With r²SCAN, we obtain for CrPu₂VO₆ (#14) a V/N of 11.5 Å³ per atom.

With GGA-PBE, we obtain for CsRb₃F₄ (#221) a V/N of 25.1 Å³ per atom.

Calculations on strontium metavanadate (SrV₂O₆) (#12) with r2SCAN+rVV10 yield a V/N of 14.9 Å³ per atom. Experimentally, SrV2O6 (Pnma) has a volume of 12.49 Å³/atom (diffraction).

With GGA-PBE, we obtain for (H₃O)LuF₄ (#9) a V/N of 10.4 Å³ per atom.

With r2SCAN+D4, we obtain for CN₄S₃ (#1) a V/N of 17.8 Å³ per atom.

Calculations on PtVO₄ (#109) with r2SCAN+rVV10 yield a V/N of 10.3 Å³ per atom.

Calculations on nickel(III) phosphate (NiPO₄) (#63) with r2SCAN+rVV10 yield a V/N of 9.8 Å³ per atom.

Calculations on KClF₂ (#140) with r2SCAN+rVV10 yield a V/N of 18.4 Å³ per atom.

Calculations on KCaCu₂P₂ (#194) with r²SCAN yield a V/N of 20.5 Å³ per atom.

With r²SCAN, we obtain for ZrFe6Al6 (Immm) a V/N of 13.7 Å³ per atom.

With r²SCAN, we obtain for Ba3LaFe4O12 (R-3) a V/N of 12.2 Å³ per atom.

Calculations on YBe₂F₇ (#74) with GGA-PBE yield a V/N of 26.8 Å³ per atom.

With r²SCAN, we obtain for MgCoRuSn (F-43m) a V/N of 15.0 Å³ per atom.

Calculations on Hg2CdI6 (I-42m) with r²SCAN yield a V/N of 56.6 Å³ per atom.

Calculations on ThGeF₈ (#8) with r2SCAN+rVV10 yield a V/N of 14.8 Å³ per atom.

Calculations on NaAs (#14) with r²SCAN yield a V/N of 23.4 Å³ per atom.

Calculations on RbAu₂As (#141) with r2SCAN+rVV10 yield a V/N of 32.5 Å³ per atom.

With r2SCAN+U, we obtain for monoclinic double perovskite Sr₂NiTeO₆ a V/N of 12.4 Å³ per atom. When Sr2NiTeO6 (C2/m) is measured, the volume is 12.34 Å³/atom (diffraction).

Calculations on AuScF₆ (#63) with r2SCAN+rVV10 yield a V/N of 15.4 Å³ per atom.

Calculations on HgVO3 (Pnma) with r2SCAN+U yield a V/N of 11.1 Å³ per atom.

With r2SCAN+rVV10, we obtain for Ba₂SbBr (#166) a V/N of 41.5 Å³ per atom.

Calculations on calcium fluosilicate (CaSiF₆) (#148) with r2SCAN0 yield a V/N of 13.4 Å³ per atom.

Calculations on TlCuMnS₂ (#9) with r²SCAN yield a V/N of 20.4 Å³ per atom.

Calculations on ε-FeO(OH) (Pmn21) with r2SCAN+rVV10 yield a V/N of 8.2 Å³ per atom. In experiments on FeO(OH) (Pmn21), the volume is 8.19 Å³/atom (diffraction).

With r2SCAN+rVV10, we obtain for KNi2BiTe (I4mm) a V/N of 23.8 Å³ per atom.

Calculations on dithallium oxide (Tl₂O) (#164) with vdW-DF-cx yield a V/N of 22.7 Å³ per atom. In experiments on Tl2O (R-3m), the volume is 22.51 Å³/atom (diffraction).

With r²SCAN, we obtain for W₂Si (#140) a V/N of 14.4 Å³ per atom.

With PBE0, we obtain for Li₂Mg(CO₃)₂ (#147) a V/N of 11.6 Å³ per atom.

Calculations on Li₃CrH₂O₂ (#139) with PBE0 yield a V/N of 7.8 Å³ per atom.

Calculations on Ca3BeTiN4 (P-1) with r²SCAN yield a V/N of 14.4 Å³ per atom.

With r²SCAN, we obtain for CaMg₂MnH₈ (#164) a V/N of 9.1 Å³ per atom.

Calculations on Na₂CdCl₄ (#122) with r²SCAN yield a V/N of 25.6 Å³ per atom.